Calculated properties

revTPSS run on δ-TiN finished: B_0 = 292 GPa; vs experimental value: bulk modulus 277 GPa
r2SCAN0 run on Br1 Cd1 Hg1 S1 (Cmmm) finished: lattice parameter along the a axis = 9.665 angstrom, lattice parameter b = 16.745 angstrom, length of lattice vector c = 5.470 angstrom
LAK run on Ba2 In1 Se5 Sm1 (Cmc21) finished: lattice parameter along the a axis = 4.371 angstrom, lattice parameter b = 19.411 angstrom, length of lattice vector c = 13.642 angstrom; vs experimental value: a = 4.287, b = 18.805, c = 13.25 Å (153 K, diffraction, on the paper's own axes)
revPBE run on fluorite-type SrCl2 (Fm-3m) finished: static dielectric constant = 9.8; vs experimental value: static permittivity 9.2 (at 3.75 MHz)
rev-vdW-DF2 run on lillianite (Pb3Bi2S6) finished: B_0 = 53 GPa
revPBE run on inverse spinel NiFe2O4 (Imma) finished: net magnetic moment μ = 0.29 μB/atom; vs experimental value: NiFe2O4 (spinel, Fd-3m): saturation moment per atom 0.329 μB (low temperature)
r2SCAN+rVV10 run on PrRu4P12 (Im-3) finished: isotropic modulus of rigidity = 112 GPa, Young's modulus of a randomly oriented polycrystal = 278 GPa, Poisson coefficient ν in the isotropic approximation = 0.240, elastic stiffness constant C11 = 325 GPa, elastic stiffness constant C12 = 105 GPa, elastic stiffness constant C13 = 105 GPa
LAK run on tetragonal Heusler Rh2FeSn finished: formation energy per atom = -0.35 eV per atom
optB86b-vdW run on rock-salt PbSe finished: isotropic modulus of rigidity = 28.9 GPa, Young's modulus of a randomly oriented polycrystal = 73.2 GPa, Poisson coefficient ν in the isotropic approximation = 0.265, elastic stiffness constant C11 = 134 GPa, elastic stiffness constant C12 = 10.9 GPa, elastic stiffness constant C13 = 10.9 GPa; vs experimental value: shear modulus 25.3 GPa (300 K, ultrasonic pulse-echo), Young's modulus 65.2 GPa (300 K, from measured sound speeds, ultrasonic pulse-echo), Poisson's ratio 0.28, C11 123.7 GPa (rock salt, 298 K), C12 19 GPa (300 K)
PBE0 run on defect chalcopyrite ZnGa2Se4 (I-4) finished: lattice parameter along the a axis = 5.592 angstrom, length of lattice vector c = 10.932 angstrom; vs experimental value: a = 5.496, c = 10.99 Å (defect chalcopyrite, 298 K, structure uncertain)
HSEsol run on Al2 Be3 O18 Si6 (P6/mcc) finished: elastic stiffness constant C33 = 296 GPa, elastic stiffness constant C44 = 65.8 GPa, elastic stiffness constant C66 = 89.8 GPa; vs experimental value: C33 277.6 GPa (beryl, single crystal, 298 K), C44 66.1 GPa (hexagonal, single crystal, 298 K), C66 97.25 GPa (beryl)
RPBE run on Ba4 Ga5 Li1 Se12 (P-421c) finished: formation energy per atom = -1.19 eV per atom
RPBE run on Cl1 O12 P3 Pb5 (P63/m) finished: cell volume per atom = 16.9 Å3/atom; vs experimental value: volume 15.14 Å³/atom (diffraction)
B3LYP run on scheelite-type EuWO4 finished: Eu spin moment = 6.80 μB, W spin moment = 0.01 μB
revPBE+D3 run on NdPO4 (P21/c) (remark: of the electrons alone, at long wavelengths) finished: real part of the refractive index = 1.87, birefringence = 0.0772; vs experimental value: refractive index 1.793 (monazite, at 589 nm, least principal value, natural mineral)
r2SCAN+rVV10 with independent particles and HSE06's gap, where absorption reaches 1 per μm run on K2 Se6 Sn2 Zn1 (P4/ncc), at the r2SCAN+rVV10 geometry (remark: by direct transitions alone, 0.21 eV above the indirect gap) finished: computed optical energy gap = 2.70 eV; vs experimental value: K2 Se6 Sn2 Zn1 (tetragonal): band gap 1.71 eV
B3LYP run on hawleyite (CdS) finished: computed band-gap energy = 2.20 eV; vs experimental value: band gap 2.42 eV (sphalerite, 298 K)
revPBE+D3 run on powellite (CaMoO4) finished: elastic stiffness constant C33 = 116 GPa, elastic stiffness constant C44 = 34.3 GPa, elastic stiffness constant C66 = 42.7 GPa; vs experimental value: C33 128.2 GPa (tetragonal, single crystal, 298 K), C44 36.8 GPa (powellite, single crystal, 298 K), C66 46.1 GPa (single crystal, 293 K)
rev-vdW-DF2 run on In1 Na1 O2 (R-3m) finished: formation energy per atom = -1.77 eV per atom
PBEsol run on Ba3 Cr2 O8 (R-3m) finished: formation energy per atom = -2.57 eV per atom
MS2 run on Heusler Mn2VGa (Fm-3m) finished: Mn spin moment = 1.53 μB, V spin moment = 1.04 μB; vs experimental value: ordered moment 1.28 μB (for Mn, with roughly 8% anti-site disorder, at 6 K, by neutron diffraction), ordered moment 0.71 μB (for V, 295 K, neutron diffraction at room temperature)
HSE06 run on Cs3Sb2Br9 (P-3m1) finished: cell volume per atom = 40.1 Å3/atom; vs experimental value: volume 37.80 Å³/atom (diffraction)
RPBE run on L21 Co2TiSn finished: cell volume per atom = 14.5 Å3/atom; vs experimental value: volume 13.96 Å³/atom (diffraction)
PBEsol run on C2 Ni1 Y1 (Amm2) finished: cell volume per atom = 11.8 Å3/atom
AM05 run on Br6 Te1 Tl2 (P4/mnc) finished: formation energy per atom = -0.58 eV per atom
MS2 run on α-KHF2 finished: cell volume per atom = 13.5 Å3/atom; vs experimental value: volume 13.68 Å³/atom (diffraction)
BLYP run on C15 LuFe2 (Fd-3m) finished: net magnetic moment μ = 1.05 μB/atom; vs experimental value: saturation moment per atom 0.99 μB (C15)
r2SCAN+rVV10 run on Bi2MoO6 (P21/c) finished: static dielectric constant = 28.1
B3LYP run on Bi2 O6 W1 (Pca21) finished: cell volume per atom = 14.9 Å3/atom; vs experimental value: volume 13.55 Å³/atom (diffraction)
r2SCAN+rVV10 run on B3 Ni4 (Pnma) finished: formation energy per atom = -0.29 eV per atom; vs experimental value: formation enthalpy -179.1 kJ/mol (orthorhombic, 298 K)
HSE06 run on rutile MnF2 (remark: of the electrons alone, at long wavelengths) finished: real part of the refractive index = 1.51, birefringence = 0.0269; vs experimental value: refractive index 1.4 (single crystal, at 6000 nm), size of the birefringence 0.029 (at 632 nm)
HSEsol run on Fe2MnSi (Fm-3m) (remark: in its own antiferromagnetic order) finished: net magnetic moment μ = 0.00 μB/atom; vs experimental value: saturation moment per atom 0.575 μB (saturation magnetization)